WC gives Cs2PdI6 [I4/mmm] (+0.5% biaxial strain in the (001) plane) an energy difference ΔE with respect to the unstrained lattice of 0.165 meV per atom and an average in-plane normal stress (+ tensile, − compressive) of 0.166 GPa.
DFT-LDA predicts that Ge3Si2C [Imm2] has a V/N of 17.1 Å³ per atom.
r²SCAN predicts that Al3InN4 [Cm] (-1.5% uniaxial strain along [010]) has an average electron effective mass of 0.26 m₀.
PET-MAD-S 1.6 (machine-learned potential) predicts that NaAgO [I4/mmm] (+2% uniaxial strain along [001]) has a V/N of 17.2 Å³ per atom. As measured, unstrained NaAgO (I4/mmm) has a volume of 17.43 Å³/atom (diffraction).